How well do first-principles methods describe C9H9NO2 (P-1)?

Volume
- measured: 9.22 Å³/atom (150 K, diffraction)
- measured: 9.20 Å³/atom (150 K, diffraction)
- calculated, r2SCAN+D3(BJ): 8.757 Å³/atom
- calculated, r2SCAN+rVV10: 8.71 Å³/atom
- calculated, rVV10: 8.762 Å³/atom
- calculated, HSE06+D3: 8.971 Å³/atom